Simulation summary

* pyrite-type platinum diantimonide [Pa-3]: OFR2 lattice parameter along the a axis 6.465 angstrom; vs experiment: a = 6.43 Å (powder X-ray diffraction with silicon standard)
* NdScO3 [Pnma]: BLYP formation energy from the elements -3.6 eV/atom
* orthorhombic calcium zirconate [Pnma]: r²SCAN+rVV10 lattice parameter along the a axis 5.758 angstrom, cell length b 7.990 angstrom, lattice parameter c 5.563 angstrom; vs experiment: a = 4.02 Å (perovskite, on the paper's own axes)
* HfRh [Pm-3m]: r²SCAN+rVV10 m_spin(Rh) 0.00 Bohr magnetons
* rock-salt zirconium carbide, on the r2SCAN structure: RPA (remark: from hcp Zr) formation energy from the elements -1.0 eV/atom; vs experiment: formation enthalpy = -181.7 kJ/mol, or -0.9416 eV/atom (B1, 298 K)
* rock-salt thorium monocarbide: MS2 lattice parameter along the a axis 5.309 angstrom; vs experiment: a = 5.34 Å (fcc)
* Mg2Pb [Fm-3m]: B3LYP calculated minimum direct band gap 0.89 eV
* EuIn2As2 [P6_3/mmc]: DFT-LDA speed of sound for longitudinal waves 3.75 km/s, shear wave velocity 2.08 km/s, T_Debye 233 K
* A15 V3Ge [Pm-3n]: rVV10 calculated band gap 0.0 eV; vs experiment: band gap = 0 eV (a metal, no gap)
* natrotantite (Na2Ta4O11): PBE+D3 calculated band gap 3.6 eV; vs experiment: band gap = 4.1 eV (powder, UV-vis diffuse reflectance)
* Tl4Ta2S11 [P-1]: DFT (PBEsol) formation energy from the elements -0.6 eV/atom
* rhombohedral antimony telluride, on the r2SCAN+rVV10 structure: QSGW with the vertex calculated band gap 0.5 eV; vs experiment: band gap = 0.3 eV (tetradymite, 298 K)
* KSi2P3 [C2/c]: B3LYP calculated band gap 2.2 eV
* Hf5Sn3 [P63/mcm]: r2SCAN meta-GGA lattice parameter along the a axis 8.407 angstrom, lattice parameter c 5.705 angstrom; vs experiment: a = 8.39 Å (Mn5Si3 type)
* manganese phosphorus triselenide [R-3]: DFT-LDA average volume per atom 19 Å³ per atom
* A15 niobium-tin [Pm-3n]: HSE06+D3 magnetic moment per atom 0.2 μB per atom
* B1 sodium iodide: revPBE νTO(Γ) 87.2 cm-1; vs experiment: zone-centre TO phonon = 117 cm⁻¹ (infrared reflectivity oscillator fit)
* BaHo2CuO5 [Pnma]: r²SCAN+D4 lattice parameter along the a axis 12.074 angstrom, cell length b 5.622 angstrom, lattice parameter c 7.085 angstrom; vs experiment: a = 12.182, b = 5.663, c = 7.134 Å (diffraction, on the paper's own axes)
* tungsten tetrachloride [C2/m]: vdW-DF2 average volume per atom 25 Å³ per atom
* GdAgGe [P-62m]: r²SCAN+D3 m_spin(Gd) 7.09 Bohr magnetons
* α-Fe2O3 [R-3c]: AM05 (remark: in its own antiferromagnetic order) magnetic moment per atom 0.0 μB per atom; vs experiment: saturation moment per atom = 0.002 μB (α (hematite), in a saturating field, along perpendicular to [111], weak ferromagnetic moment of canted antiferromagnet)
* cubic perovskite rubidium manganese fluoride: r²SCAN+U average volume per atom 15 Å³ per atom
* niobium [Im-3m]: DFT (PBE) magnetic moment per atom 0.0 μB per atom
* Eu3S4 [I-43d]: PBE+D3 lattice parameter along the a axis 8.448 angstrom; vs experiment: a = 8.534 Å (Th3P4 type)